Within DFT-r2SCAN, SrAuMnAs2 (space group I-4m2) is found to have a formation energy of -0.72 eV per atom.
ordered ZnSe0.5Te0.5 (space group P2) was studied in DFT-PBEsol, where its formation energy equals -0.38 eV per atom.
Mo5N6Ta (space group C2/m) was studied in PET-MAD-S 1.6 (machine-learned potential), where its formation energy equals -0.62 eV per atom.
Ni2Sn2Sr (space group P4/nmm) was studied in DFT-PBE, where its formation energy equals -0.40 eV per atom.
CSi (space group P6_3/mmc) was studied in DFT-r2SCAN, where its formation energy equals 0.50 eV per atom. In experiments on CSi (phase not stated), the formation enthalpy is -65.3 kJ/mol (298 K, marked uncertain).
BiO2Pb (space group P6_3/mmc) was studied in revPBE (remark: doubtful: it includes the strain energy of another functional's geometry), where its formation energy equals -0.65 eV per atom.
Within DFT (LDA), HfO8Si2Sn (space group I-4m2) (remark: doubtful: it includes the strain energy of another functional's geometry) is found to have a formation energy of -3.07 eV per atom.
AsCd2PSr (space group P4mm) was studied in DFT-PBEsol, where its formation energy equals -0.47 eV per atom.
Within DFT-PBEsol, Fe2CoNi (space group Cmmm) is found to have a formation energy of 0.00 eV per atom.
CoLa2O6V (space group P4/mmm) was studied in DFT-PBEsol, where its formation energy equals -2.66 eV per atom.
NbReS4 (space group P-6m2) was studied in DFT-r2SCAN (remark: doubtful: it includes the strain energy of another functional's geometry), where its formation energy equals -0.78 eV per atom.
As5In7P2 (space group R3m) was studied in PET-OMAD-S (machine-learned potential), where its formation energy equals -0.19 eV per atom.
AgAlSSe (space group Cc) was studied in DFT-r2SCAN, where its formation energy equals -0.83 eV per atom.
Within DFT-PBE, ordered CdSe0.5Te0.5 (space group Pmc2_1) (remark: doubtful: it includes the strain energy of another functional's geometry) is found to have a formation energy of -0.53 eV per atom.
ScAlN2 (space group P4/mmm) was studied in DFT-PBEsol, where its formation energy equals -1.57 eV per atom.
Cd2Pb3S3Se2 (space group R3m) was studied in DFT-PBE, where its formation energy equals -0.52 eV per atom.
Within PET-OMat-S (machine-learned potential), PbSeSnTe (space group Pmn2_1) (remark: doubtful: it includes the strain energy of another functional's geometry) is found to have a formation energy of -0.38 eV per atom.
Within DFT-PBEsol, C2HfSi (space group P6_3mc) is found to have a formation energy of -0.03 eV per atom.
Within MACE-MPA-0 (machine-learned potential), CeO2STi (space group P4/mmm) is found to have a formation energy of -2.58 eV per atom.
Li2O2Pb (space group C2/c) was studied in WC, where its formation energy equals -1.49 eV per atom.
ordered In0.5Ga0.5Se (space group P3m1) was studied in DFT (LDA), where its formation energy equals -0.52 eV per atom.
Within SCAN, willemite-II Si3N4 (space group I-43d) (remark: doubtful: it includes the strain energy of another functional's geometry) is found to have a formation energy of -1.15 eV per atom. When Si3N4 (P63) is measured, the formation enthalpy is -828 kJ/mol (powder, 298.15 K, fluorine combustion calorimetry).
beta-OPb (Pca2_1 starting structure) was studied in DFT (LDA) (remark: doubtful: it includes the strain energy of another functional's geometry), where its formation energy equals -1.25 eV per atom. Experimentally, it has a formation enthalpy of -217.3 kJ/mol (at 298 K).
Within revPBE, L12 AuCu3 is found to have a formation energy of -0.05 eV per atom. In experiments on it, the formation enthalpy is -29 kJ/mol (320 K).
Nb3ReS4Se4 (space group P3m1) was studied in PBE+D3(BJ), where its formation energy equals -0.82 eV per atom.
Ca4Nb2O9 (space group P-3m1) was studied in DFT-r2SCAN, where its formation energy equals -3.13 eV per atom.
Within PBE+U, Co6EuSn6 (space group P6/mmm) is found to have a formation energy of -0.09 eV per atom.
Within WC, OSi6 (space group P-31c) (remark: doubtful: it includes the strain energy of another functional's geometry) is found to have a formation energy of 0.08 eV per atom.
ordered GeS0.25Se0.75 (space group Pm) was studied in DFT (LDA) (remark: doubtful: it includes the strain energy of another functional's geometry), where its formation energy equals -0.24 eV per atom.
Within DFT-r2SCAN, C2O6Sn (space group C222) (remark: doubtful: it includes the strain energy of another functional's geometry) is found to have a formation energy of -0.91 eV per atom.
Within SevenNet-l3i5 (machine-learned potential), ordered KCl0.2Br0.8 (space group I4/mmm) is found to have a formation energy of -1.88 eV per atom.
CsKF2 (space group P4/mmm) was studied in DFT-PBEsol, where its formation energy equals -2.63 eV per atom.